Simulation summary

Crystal	Symmetry	Case	Method	Remark	Result	experimental value
Ge	Im-3m	at 0.5 GPa	SCAN	-	DOS at the Fermi level 0.462 states/eV per atom; Fermi velocity averaged over the Fermi surface 17.12 10⁵ m/s	-
Ga3ScO6	R3	-	DFT-PBE	-	B0 187 GPa	-
Mo6AlGa	Pm-3	-	PET-MAD-S 1.6 (machine-learned potential)	-	isotropic shear modulus μ (Hill approximation) 119.2 GPa; Young's modulus (Voigt–Reuss–Hill average) 293.6 GPa; c11 390.4 GPa; c12 78.58 GPa; c44 99.42 GPa; isotropic Poisson ratio (VRH) 0.232	-
1T-tantalum diselenide	P-3m1	-3% biaxial strain in (0001), no Poisson relaxation	r2SCAN+rVV10	without LO-TO splitting	highest phonon wavenumber at q = 0 (without LO–TO splitting) 280 cm^-1	-
α-quartz germanium dioxide	P3221	-	SevenNet-0+D3(BJ) (machine-learned potential)	-	V/N 14 Å³/atom	volume 13.54 Å³/atom (298 K, diffraction)
cubic aluminum phosphide	-	-	r2SCAN+D3(BJ)	-	isotropic Poisson ratio (VRH) 0.264; empirical Vickers hardness estimate 7.889 GPa; vL (polycrystal) 8.277 km/s; polycrystalline transverse sound velocity 4.687 km/s; elastic-constant Debye temperature TD 569.5 K	Vickers hardness 9.4 GPa (zincblende), Debye temperature 687 K (300 K)
strontium hafnate	R3m	in the SrTiO3 lattice	LDA (VWN)	-	theoretical energy band gap 3.7 eV	unstrained SrHfO3 (cubic perovskite, Pm-3m): band gap 6.1 eV
tetragonal tungsten disilicide	-	+2% biaxial strain in (001), no Poisson relaxation	revTPSS	-	electronic DOS in a window of about ±0.2 eV centered on the Fermi energy 0.088 states/eV per atom	-
Sc4Y3N7	Cm	-	PET-OMat-S (machine-learned potential)	-	softest optical mode frequency at q = 0 (negative if unstable) 90.91 cm^-1	-
wurtzite ZnTe	P63mc	-	DFT-PBE	-	c33 92.08 GPa; c44 18.71 GPa; isotropic Poisson ratio (VRH) 0.307; vL (polycrystal) 3.808 km/s; polycrystalline transverse sound velocity 2.011 km/s; elastic-constant Debye temperature TD 217.1 K	ZnTe (F-43m): Poisson's ratio 0.3 (isotropic average of measured elastic constants), longitudinal speed of sound 3.8 km/s (298 K), Debye temperature 219.3 K (calorimetric, extrapolated to 0 K)
Ti4CoAl7	Pmmm	-	DFT-PBE	not the ground state	V/N 15 Å³/atom	-
2H-tungsten diselenide	P63/mmc	uniaxially strained by -2.4% along [0001]	PBE+D3(BJ)	-	E_strained − E_unstrained 2.879 meV atom⁻¹; tension-positive uniaxial stress -1.982 GPa	-
Fe4Se3F5	Cmcm	-	DFT-HSE06	not the ground state	largest local spin magnetic moment μ_spin 3.407 Bohr magnetons	-
TaNbC2	P-6m2	P-6m2 ordered phase, 33% dissimilar pairs	DFT-PBE	doubtful	electronic DOS in a window of about ±0.4 eV centered on the Fermi energy 0.449 states/eV per atom	-
VNCl	Cmmm	under 4 GPa	DFT-PBE	-	longest N–neighbour distance in the first coordination sphere 1.958 Å; ΔV/V0 -3.146 %	-
LuAlO3	R3c	+1.6% biaxial strain in the (0001) plane	DFT-PBEsol	-	me* 0.37 m0	-
MoSeTe	P-3m1	+1% (0001) biaxial strain	GW (G0W0@PBE)	doubtful	theoretical direct gap Eg,dir 1.496 eV	-
MgCdGe2O4	R3m	-	DFT-PBEsol	-	density 5.164 g/cc; average nearest-neighbor distance ⟨dNN⟩ 2.034 Å; lattice parameter along the a axis 3.397 Å; cell parameter along the c axis 33.39 Å; mean Ge-site bond distance (CN = 4) 2.174 Å	-
Al3P2As	P3m1	-	PBE+D3	-	ΔEf -0.6 eV atom⁻¹	-
Ag2Nb4O11	C2/m	-	DFT-PBEsol	without LO-TO splitting	highest phonon wavenumber at q = 0 (without LO–TO splitting) 952 cm^-1	-
In2GaAlP4	I-4	+2% biaxial strain in (100), no Poisson relaxation	DFT-PBEsol	-	me* 0.09 m0	-
In3AlN4	Pm	-	DFT-r2SCAN	-	hole conductivity effective mass (directional harmonic mean) 0.276 m0	-
AgCu4Al5	C2/m	uniaxially strained by +1.2% along [010]	PBE+D3(BJ)	-	V/N 14 Å³/atom	-
ZrTaNb4N6	P3m1	-	DFT-PBE	-	density 9.037 g/cc; average nearest-neighbor distance ⟨dNN⟩ 2.235 Å; lattice parameter along the a axis 2.982 Å; cell parameter along the c axis 17.37 Å; mean Zr-site bond distance (CN = 6) 2.317 Å	-
zinc aluminum selenide	I-4	uniaxially strained by -3% along [001], zero transverse strain	DFT (LDA)	-	theoretical energy band gap 2.0 eV	unstrained ZnAl2Se4 (I-4): band gap 3.68 eV (single crystal, 10 K, direct, from A exciton series limit, E||c, excitonic reflection spectra)
lanthanum niobate	Cmmm	-	MACE-MPA-0 (machine-learned potential)	-	ΔEf -3.0 eV atom⁻¹	-
Sr2HfTiO6	Fm-3m	+2.4% biaxial strain in the (111) plane	DFT-PBE	-	hole conductivity effective mass (directional harmonic mean) 1.290 m0; average in-plane stress (tensile positive) 7.164 GPa	-
Zr2PtCu	P4/mmm	-	SevenNet-l3i5 (machine-learned potential)	-	c44 44.33 GPa; isotropic Poisson ratio (VRH) 0.403; vL (polycrystal) 4.074 km/s; polycrystalline transverse sound velocity 1.641 km/s; elastic-constant Debye temperature TD 210.5 K	-
lanthanum arsenate	I41/amd	-	GW (G0W0@PBE)	-	theoretical direct gap Eg,dir 6.660 eV	-
TaTiO4	P21/c	-	MACE-MPA-0 (machine-learned potential)	-	V/N 10 Å³/atom	-
MgZnO2	P3m1	uniaxially strained by +1.5% along [0001], zero transverse strain	DFT-PBEsol	-	average nearest-neighbor distance ⟨dNN⟩ 1.982 Å; shortest center-to-vertex distance in the Mg coordination polyhedron 1.971 Å; longest Mg–neighbour distance in the first coordination sphere 2.001 Å	-
TaNb3P4	P1	-	DFT-PBE	-	lattice parameter along the a axis 3.345 Å; unit-cell edge length b 6.183 Å; cell parameter along the c axis 6.676 Å; density 7.595 g/cc; average nearest-neighbor distance ⟨dNN⟩ 2.538 Å	-